Calculated properties

1. IrNiGeSi (Pmc2<sub>1</sub>), +3.6% uniaxial strain along [001]: r2SCAN longest Ge–X distance (X = first-shell neighbor) 2.783 Å, average lateral strain -1.465 %
2. lead calcium zirconium oxide (PbCaZr<sub>2</sub>O<sub>6</sub>) (P4/mmm): WC (remark: doubtful: it includes the strain energy of another functional's geometry) formation energy from the elements -2.96 eV atom⁻¹
3. CuAu-ordered GaP<sub>0.5</sub>As<sub>0.5</sub>: LDA formation energy from the elements -0.37 eV atom⁻¹
4. GeH<sub>2</sub> (P2<sub>1</sub>2<sub>1</sub>2<sub>1</sub>): HSE06@PBE calculated E<sub>gap</sub> 1.58 eV
5. hafnium carbide (HfC) (P6<sub>3</sub>mc), started as P63mc (form 1): WC calculated direct band gap 0.811 eV
6. WSSe, two-dimensional structure, +1% uniaxial strain in its plane, at right angles to a shortest lattice vector: GFN1-xTB (tight binding) (remark: without LO-TO splitting) highest phonon wavenumber at q = 0 (without LO–TO splitting) 410 cm-1
7. InGaB<sub>2</sub>N<sub>4</sub> (P-42m): SevenNet-l3i5+D3(BJ) (machine-learned potential) lowest ω<sub>opt</sub>(Γ) (< 0 if imaginary) 165.0 cm-1
8. HgZn<sub>3</sub>Se<sub>2</sub>Te<sub>2</sub> (Pm): PBEsol average volume per atom 26.5 Å³/atom
9. TaNbBi2 (Pc): PBEsol D<sub>calc</sub> 12.85 g/cc, mean NN distance 2.847 Å, unit-cell parameter a 5.372 Å, b-axis lattice constant 5.373 Å, lattice constant c 6.754 Å, ∠(a, c) of the conventional cell 113.4 °
10. tantalum titanium silicide (Ta<sub>2</sub>TiSi<sub>6</sub>) (C222), -3% uniaxial strain along [010]: PBE density of states within about 0.2 eV of the Fermi energy 0.227 states/eV per atom
11. rutile MnF<sub>2</sub>: AM05 (remark: not the ground state) average volume per atom 13.2 Å³/atom; vs lab value: volume 13.10 Å³/atom (diffraction)
12. β-FeB (Pnma), no spin: r2SCAN (remark: doubtful: it includes the strain energy of another functional's geometry) E − E<sub>FM</sub> (reference started ferromagnetic) 325.9 meV per Fe atom